CuNi3 (Pm-3m)
functional: r²SCAN
remark: doubtful
density of states within about 0.2 eV of the Fermi level: 0.893 states/eV per atom
mean Fermi velocity: 3.524 10⁵ m/s
spin polarisation near the Fermi level: -64.67 %

rock-salt TaC (Fm-3m)
functional: r²SCAN
volume: 11.1 Å³/atom
observed: volume 11.04 Å³/atom (diffraction)

ordered WS0.75Se1.25 (P3m1), under biaxial strain of -2% in the (0001) plane
functional: SCAN
theoretical smallest direct gap: 1.587 eV

Mg2CuCd (Fm-3m)
functional: LDA
elastic constant C44: 54.64 GPa
Poisson's ratio (Hill average): 0.339

CsAu3O2 (P-3m1), in the unit cell of CsAg3O2
functional: PET-MAD-S 1.6 (machine-learned potential)
remark: without LO-TO splitting
highest zone-center phonon frequency: 547 cm-1

In2GaP2As (P3m1), under biaxial strain of +3% in the (10-10) plane
functional: GFN1-xTB (tight binding)
energy relative to the unstrained cell: 15.06 meV/atom
mean in-plane stress, positive in tension: 3.161 GPa

Ca3MnO4F (Cc)
functional: PBE+U
formation energy: -3.00 eV/atom

MgSiO3 (Cm), at 2.5 gigapascals
functional: r²SCAN
longest distance from Si to its first shell of neighbours: 1.841 Å
change in volume: -5.114 %

ordered InP0.625As0.375 (Pm)
functional: PBE+D3(BJ)
remark: doubtful: the gap is so narrow that the bands may be inverted
hole mass (harmonic mean over directions): 0.063 m_e

ScAlTe3 (P3m1)
functional: r²SCAN+D3(BJ)
theoretical band gap: 0.60 eV

FeO (Fm-3m), +1% biaxial strain in the (001) plane
functional: SevenNet-0 (machine-learned potential)
energy relative to the unstrained cell: -0.504 meV/atom
mean in-plane stress, positive in tension: -0.739 GPa

Cs2CuScBr6 (P4/mmm)
functional: PET-OMAD-S (machine-learned potential)
volume: 30.5 Å³/atom

pyrite-type PtBi2 (Pa-3)
functional: HSE06+D3(BJ)-ATM
theoretical band gap: 0.00 eV
observed: band gap 0 eV (β, a metal, no gap)

W3GeSi5 (Fmm2), under biaxial strain of +1.5% in the (001) plane
functional: GGA-PBEsol
remark: doubtful: the average over energy may be far from the value at the Fermi level itself, and can even change the other way
density of states within about 0.2 eV of the Fermi level: 0.093 states/eV per atom

B2NAs (P-6m2), on the lattice of B2NP
functional: rev-vdW-DF2
remark: without LO-TO splitting
highest zone-center phonon frequency: 1371 cm-1

SnTiN2 (R-3m)
functional: PET-OMAD-S (machine-learned potential)
formation energy: -0.61 eV/atom

RbK2Ni3F9 (P6_3/mmc)
functional: PBE+U
volume: 14.2 Å³/atom

hunchunite (Au2Pb), under biaxial strain of +2.4% in the (110) plane
functional: EAM (force field)
lowest optical phonon at the zone centre (negative if imaginary): 41.23 cm⁻¹

PbCl2-type BaI2, uniaxial [100] strain of +1.5%
functional: GGA-PBE
lowest optical phonon at the zone centre (negative if imaginary): 15.95 cm⁻¹
mean electronic relative permittivity: 4.203

FeCo5 (P-3m1)
functional: GGA-PBE
density of states within about 0.2 eV of the Fermi level: 1.095 states/eV per atom
spin polarisation near the Fermi level: -69.99 %
largest spin moment on one atom: 2.463 μB

LaNdBi2 (R-3m), under biaxial strain of +1.5% in the (0001) plane
functional: PET-OMat-S (machine-learned potential)
volume: 36.2 Å³/atom

HfMoO5 (Pm), +3% uniaxial strain along [100], other dimensions held
functional: GGA-PBE
theoretical smallest direct gap: 1.416 eV

ordered SrHf0.5Ti0.5O3 (P4/mmm), uniaxial [100] strain of -1%
functional: SevenNet-0 (machine-learned potential)
energy relative to the unstrained cell: 1.002 meV/atom
uniaxial stress, positive in tension: -2.424 GPa

Nb3V2N5 (I4/mmm), under biaxial strain of -1.5% in the (001) plane
functional: GGA-PBEsol
net magnetic moment: 0.16 μB/atom